Simulation summary

Task: estimate the r2SCAN result for B3N2P (Imm2) (+4.5% shear strain between [001] and [100]).
Answer: theoretical smallest direct gap 1.027 eV

Q: What does HSEsol give for Cr₂NaKSe₄ (No. 12) (antiferromagnetic order between adjacent (010) planes)?
A: The net magnetic moment μ is 0.00 μ_B/atom.

Q: What does LDA give for Ge₂Ga₂Se₅ (No. 164)?
A: The volume per atom is 21.0 Å³ per atom.

Q: What does PBE give for wurtzite CdSe (P63mc) (at 2 GPa)?
A: The volume per atom is 28.6 Å³ per atom.
In experiments on CdSe (P63mc) at ambient pressure, the volume is 28.05 Å³/atom (diffraction).

Q: What does revTPSS give for B2 ZrCo (Pm-3m)?
A: The mean density of states in a window of roughly ±0.2 eV centred on E_F is 0.683 states/eV per atom, the mean Fermi velocity ⟨v_F⟩ is 4.799 10⁵ m/s, the spin polarization around the Fermi energy is 60.29 % and the maximum spin magnetic moment on a single atom is 1.160 μB.

Task: estimate the PBE result for CuAg₂Co (No. 40) (uniaxial strain ε = +2% along [010]).
Answer: mean density of states in a window of roughly ±0.2 eV centred on E_F 0.742 states/eV per atom, spin polarization around the Fermi energy -56.79 % and maximum spin magnetic moment on a single atom 1.618 μB

Q: What does LDA give for Sb2Te3 (R-3m)?
A: The volume per atom is 30.7 Å³ per atom.
Measurements on it find a volume of 31.24 Å³/atom (diffraction).

Task: estimate the r2SCAN result for WZ InP (remark: doubtful: it includes the strain energy of another functional's geometry).
Answer: ΔE_f -0.37 eV/atom
Measurements on InP (F-43m) find a formation enthalpy of -88.7 kJ/mol (298 K).

Q: What does GLLB-SC give for CdZn₂O₃ (No. 36)?
A: The theoretical smallest direct gap is 1.598 eV.

Task: estimate the HSE06@PBE result for ordered In₀.₅Ga₀.₅N (No. 160) (uniaxial strain ε = -0.5% along [0001]).
Answer: theoretical smallest direct gap 1.210 eV
As measured, In0.5Ga0.5N (alloy, wurtzite, P63mc) has a band gap of 1.75 eV (film, 295 K, optical absorption).

Q: What does MACE-MPA-0 (machine-learned potential) give for NiIr₄Si₁₀ (No. 87)?
A: The ΔE_f is -0.49 eV/atom.

Q: What does PBE give for wurtzite SnC?
A: The lowest zone-centre optic mode frequency (negative when imaginary) is 97.69 1/cm.

Task: estimate the PW91 result for NbTi₇ (No. 229).
Answer: mean density of states in a window of roughly ±0.2 eV centred on E_F 2.160 states/eV per atom

Task: estimate the PBEsol result for Hg₂Cd₂Se₃Te (No. 6) (shear strain of +2.25% between the [100] and [001] directions).
Answer: energy relative to the unstrained structure 0.562 meV per atom and shear component of the stress tensor 0.267 GPa

Q: What does LDA give for N₂OBr (No. 166)?
A: The ΔE_f is 1.30 eV/atom.

Task: estimate the PBEsol result for perovskite FeKF₃.
Answer: volume per atom 13.7 Å³ per atom
When FeKF3 (Pm-3m) is measured, the volume is 13.98 Å³/atom (diffraction).

Q: What does PBEsol give for PbCuAg₂ (No. 31)?
A: The volume per atom is 18.0 Å³ per atom.

Task: estimate the PBEsol result for CuCo (No. 221).
Answer: mean density of states in a window of roughly ±0.2 eV centred on E_F 0.848 states/eV per atom, mean Fermi velocity ⟨v_F⟩ 3.171 10⁵ m/s, spin polarization around the Fermi energy -71.95 %, maximum spin magnetic moment on a single atom 1.407 μB and energy per atom referenced to the Cmmm structure 74.30 meV per atom

Q: What does PBE give for Ti₂V₂Si₃Sn (No. 6)?
A: The mean density of states in a window of roughly ±0.2 eV centred on E_F is 0.742 states/eV per atom.

Task: estimate the r2SCAN result for SrO₂ (No. 139).
Answer: hole effective mass m_h* harmonically averaged over directions 2.427 m₀

Task: estimate the MACE-MPA-0 (machine-learned potential) result for NiFeMn (No. 44).
Answer: incompressibility 125 GPa

Q: What does revPBE give for ordered Ga₀.₅Al₀.₅P (No. 156) (remark: without LO-TO splitting)?
A: The ω_max(Γ) is 419 1/cm.

Q: What does PBE give for Zn₃Sc (No. 194)?
A: The mean density of states in a window of roughly ±0.2 eV centred on E_F is 0.501 states/eV per atom.

Task: estimate the r²SCAN+D4 result for Bi₅Sb₃ (No. 160).
Answer: theoretical band gap 0.00 eV

Task: estimate the HSE06@PBE result for LuF3 (P-3c1).
Answer: theoretical smallest direct gap 10.82 eV

Task: estimate the PBE result for Sn₄Cu₃Au (No. 10) (biaxially strained by +1.6% in the (001) plane) (remark: doubtful).
Answer: energy relative to the unstrained structure 2.155 meV per atom

Q: What does r2SCAN give for Ga₂In₂PSb₃ (No. 160) (in the In₂Ga₂AsSb₃ lattice)?
A: The mean density of states in a window of roughly ±0.2 eV centred on E_F is 0.071 states/eV per atom.

Task: estimate the PBEsol result for Ga₂MgGeN₄ (No. 25) (biaxially strained by +2% in the (001) plane).
Answer: volume per atom 11.8 Å³ per atom

Q: What does CHGNet 0.3.0+D3(BJ) (machine-learned potential) give for SrCaTi2O6 (Cmcm) (+1% biaxial strain in the (001) plane)?
A: The energy relative to the unstrained structure is 1.964 meV per atom and the mean in-plane stress σ_∥ (positive = tensile) is 2.668 GPa.

Task: estimate the PBEsol result for Al4P2AsSb (Pmm2).
Answer: hole effective mass m_h* harmonically averaged over directions 0.357 m₀

Task: estimate the revPBE result for fcc Cu.
Answer: mean density of states in a window of roughly ±0.2 eV centred on E_F 0.299 states/eV per atom and mean Fermi velocity ⟨v_F⟩ 11.17 10⁵ m/s

Q: What does PBE give for ScCdInO4 (R3m) (-2% biaxial strain in the (11-20) plane)?
A: The m_e* is 0.28 m₀.